Computed values

r2SCAN+D3(BJ) predicts that rhombohedral WS2 (at a pressure of 2 GPa) has a relative volume change of -3.657 %.
DFT-r2SCAN gives NaCaYF6 (space group P3) a lowest zone-center optical phonon frequency (negative if imaginary) of 79.54 cm⁻¹, an average high-frequency dielectric constant of 2.294, a polarization-averaged long-wavelength refractive index of 1.515 and a double refraction (ne − no) of 0.024.
DFT-HSE06 predicts that MgAl2O4 spinel (space group Fd-3m) has a theoretical band gap of 7.18 eV.
optB86b-vdW predicts that CaCo2BP (space group I4mm) has a density of states within about 0.2 eV of the Fermi energy of 0.398 states/eV per atom.
HSE06@PBE gives rock salt CsF (space group Fm-3m) (+1.6% axial strain in the [001] direction) a theoretical band gap of 7.33 eV. In experiments on unstrained CsF (Fm-3m), the band gap is 9.9 eV.
DFT-PBEsol predicts that Ba3As2P (space group P-62m) has an elastic stiffness constant C13 of 28.04 GPa, an elastic stiffness constant C33 of 58.87 GPa, an elastic stiffness constant C44 of 23.81 GPa, a Poisson's ratio (Hill) of 0.300, a polycrystalline longitudinal sound velocity of 3.582 km/s and a polycrystalline transverse sound velocity of 1.914 km/s.
HISS predicts that NbPtAl2 (space group P4/mmm) (-1.5% axial strain in the [001] direction) has a lowest zone-center optical phonon frequency (negative if imaginary) of 104.4 cm⁻¹.
DFT-PBEsol predicts that Ca3CoC4 (space group C2/m) (-1% equibiaxial strain in (100)) (remark: doubtful: the cell may not be fully relaxed; without LO-TO splitting) has a highest optical phonon frequency at Γ of 1629 cm⁻¹.
optPBE-vdW gives Y3AlGeO8 (space group Cm) an electron effective mass m* of 0.49 m0.
DFT (LDA) gives ScLaPt2Al2 (space group P-3m1) an E_form of -1.06 eV per atom.
vdW-DF2 gives GaAl3PAs3 (space group Cm) (-1.5% biaxial strain in the (010) plane, other dimensions held) a total energy per atom referenced to zero strain of 5.257 meV per atom and an average in-plane stress (tensile positive) of -2.347 GPa.
r2SCAN+D4 predicts that ordered In0.5Ga0.5BiS (space group Cm) has a theoretical band gap of 0.65 eV.
PET-OMat-S (machine-learned potential) gives GaAl2As2Bi (space group Cm) a B0 of 54 GPa.
TASK predicts that CsRbIn2I6 (space group Cm) (remark: doubtful) has an electron effective mass m* of 1.99 m0.
PET-MAD-S 1.6 (machine-learned potential) gives MgSiO3 post-perovskite (space group Cmcm) a lattice thermal conductivity at 300 K, averaged over x, y and z of 17.30 W/mK and an isotopically pure lattice thermal conductivity κ_pure at 300 K, averaged over x, y and z of 17.59 W/mK. Experiment gives MgSiO3 (enstatite, Pbca) a thermal conductivity of 4.47 W/(m K) (293 K).
DFT-PBEsol gives Pb5SSe4 (space group C2/m) a Debye temperature from elastic constants of 210.4 K.